Formula; Symmetry; System; Theory; Remark; Mean atomic volume [Å^3/atom]; observed
CrB-type YGe; Cmcm; -2.4% uniaxial strain along [100]; optB88-vdW; -; 23; -
PdCd2; P-3m1; -; r2SCAN; -; 19; -
ScAgTe2; R3m; -; PET-OMAD-S+D3(BJ) (machine-learned potential); -; 27; -
Ca2HfZrO6; C2/m; -; LDA; -; 12; -
BaFe2C2; I4/mmm, tetragonal; biaxially strained by -1.5% in the (001) plane; PBEsol; -; 13; -
LuCu2; Fd-3m, cubic; -; rMS-RPBEl; -; 16; -
Mg2CdZnTe4; Cm, monoclinic; -; MACE-MPA-0+D3(BJ) (machine-learned potential); -; 33; -
MoIr2Cu; P4/mmm, tetragonal; -; OFR2; -; 14; -
Al5P3Bi2; R3m; -; BEEF-vdW; -; 25; -
PdAuAgIn; Pmmm, orthorhombic; -; r2SCAN; -; 17; -
In2Al5P3As4; R3m, rhombohedral; -3% [0001] uniaxial strain; r2SCAN+D4; -; 23; -
Tl2Ga2STe3; P3m1; -; rVV10; -; 33; -
MgAl2Se2S2; P2, monoclinic; -; r2SCAN+D3(BJ)-ATM; -; 23; -
iron monoaluminide; Imma, orthorhombic; at 4 GPa; r2SCAN; doubtful: the cells may differ in a second way, such as a distortion that only some of them made, so their differences needn't come from the stated change; 12; FeAl (Pm-3m) at ambient pressure: volume = 12.32 Å³/atom (diffraction)
LaRhH6; R-3m, rhombohedral; -; PBEsol; -; 9; -
Cs2ThCl4I2; C2/m, monoclinic; -; SevenNet-0+D3(BJ) (machine-learned potential); -; 38; -